[r2SCAN, of the electrons alone, at long wavelengths] indium(I) iodide (Cmcm, No. 63): refraction index = 2.864, optical anisotropy Δn = 0.185
[r2SCAN+rVV10] BiPbAu (I4mm, No. 107): V/N = 26 Å^3/atom
[DFT (r2SCAN)] Be7Al2S10 (C2) (remark: without LO-TO splitting): highest phonon wavenumber at q = 0 (without LO–TO splitting) = 647 cm^-1
[DFT (r2SCAN)] SnRh (P21/c, No. 14): V/N = 17 Å^3/atom [experimental value: SnRh (P213): volume 16.90 Å³/atom (diffraction)]
[DFT-PBEsol] boron carbide (Cm, No. 8): mean linear thermal expansion coefficient at room temperature (full QHA, PBEsol) = 2.2 ppm/°C, proportion of the expansion from γ > 0 modes offset by γ < 0 modes at room temperature in PBEsol = 3 %, isochoric thermal pressure coefficient γV (PBEsol, 300 to 1000 K) = 3.31 MPa/K [experimental value: B4C (R-3m): linear thermal expansion coefficient 4.5 10⁻⁶/K (approximate)]
[DFT (r2SCAN)] HgMgCa (Pnma, No. 62): formation energy per atom = -0.4 eV/atom
[DFT (r2SCAN)] Cd4Pt (Im-3m, No. 229): resistivity ρ at 300 K = 26 μΩ·cm
[hybrid DFT (HSE06)] CaTlF3 (R-3, No. 148): calculated VBM–CBM gap = 5.3 eV
[r2SCAN+rVV10] Ag2CdI4 (I-42m): largest squared coupling factor of the longitudinal thickness mode = 3.8 %, maximum longitudinal piezoelectric coefficient d33 = 16.5 pC/N, highest longitudinal piezoelectric stress constant = 0.25 C/m², highest e31,f of a substrate-clamped film = 0.25 C/m², largest g33 over all crystal orientations = 261.8 mV m/N, largest ratio of the squared effective piezoelectric coefficient e31,f to the absolute permittivity = 1.0 GPa
[DFT (r2SCAN)] zircon-type lutetium arsenate: V/N = 13 Å^3/atom [experimental value: volume 12.53 Å³/atom (diffraction)]
[PBEsol with the coupling to phonons] BaAlSn (P-6m2): Sommerfeld coefficient = 7.61 mJ/(mol K²)
[phonons at Γ and the response to a field (r2SCAN)] AlPN2 (Cc, No. 9), temperature: 300, bands: hse06, carriers: holes, doping: 19: AMSET input static dielectric constant ε0 = 7.5, effective polar phonon frequency in energy units = 81 meV
[r2SCAN+rVV10] o-Cu5CsS3: formation energy per atom = -0.5 eV/atom
[HSE06 with spin-orbit coupling] AuInTe2 (I-42d): HSE06 band gap including spin–orbit coupling = 0.00 eV, E_inv (HSE06, negative for inverted bands) = -0.19 eV, HSE06 topological band gap = 0.00 eV
[hybrid DFT (HSE06)] Al2O4 (C2/m, No. 12) (remark: without LO-TO splitting): highest phonon wavenumber at q = 0 (without LO–TO splitting) = 1099 cm^-1
[r2SCAN, for the best-conducting or the mean polarisation] IrAg2Cl6 (R-3, No. 148): lowest plasmon energy (best-conducting or mean polarization) = 1.08 eV
[DFT (r2SCAN)] tantalum carbosulfide (P63/mmc, No. 194): smallest principal plasma frequency ħω_p = 0.86 eV, total solar absorptance of a smooth, flat surface = 55 %, −Re(ε)/Im(ε) at a wavelength of 633 nm = 0.00, reflectance at 633 nm = 46 %, daylight transmittance at a film thickness of 10 nm = 31 %
[DFT-PBEsol] perovskite CaPdH3 (Pm-3m): ω_log = 68.4 meV, product λ⟨ω²⟩ of EPC constant and mean square phonon frequency = 2250 meV²
[r2SCAN, from the optical spectrum] Pd2MgLi3Ge2 (P3m1, No. 156): Drude plasma frequency = 5.09 eV
[r2SCAN+rVV10] Bi3SCl7 (P3m1, No. 156): formation energy per atom = -1.1 eV/atom
[DFT-PBEsol] Zr2VO9P (Aem2, No. 39): εs = 14
[a learned potential, which relaxed it where DFT didn't] CuRh2H3 (I4/mmm, No. 139): volume after relaxation with a machine-learning potential only = 7.62 Å^3/atom, MLFF formation energy at the MLFF-optimized geometry = 0.041 eV/atom, energy above the hull after geometry optimization with a machine-learning force field alone = 49 meV per atom
[r2SCAN+rVV10] Be(BF4)F (C2): calculated VBM–CBM gap = 9.1 eV
[DFT (r2SCAN)] TaLiB4 (P6/mmm, No. 191): total magnetic moment per atom = 0.0 μB/atom
[DFT-PBEsol] Sn2Zn3Cu2Pd2 (R-3m, No. 166): formation energy per atom = -0.3 eV/atom
[r2SCAN+rVV10] TaVTe (P4/nmm), no spin: formation energy per atom = -0.2 eV/atom
[DFT (r2SCAN)] Cu4TiS4 (P-43m): formation energy per atom = -0.7 eV/atom
[r2SCAN+rVV10, from the optical spectrum] CsTlI3 (Cmcm): Drude plasma frequency = 1.90 eV
[r2SCAN+rVV10] ScOI (C2/m) (remark: without LO-TO splitting): highest phonon wavenumber at q = 0 (without LO–TO splitting) = 570 cm^-1
[DFT (r2SCAN)] TaP (P-6m2): V/N = 16 Å^3/atom
[DFT (r2SCAN)] Tl3MgCa2 (P4/mmm, No. 123): V/N = 27 Å^3/atom
[DFT (r2SCAN)] yttrium carbodiimide (C2/m, No. 12): electronic dielectric constant = 4.23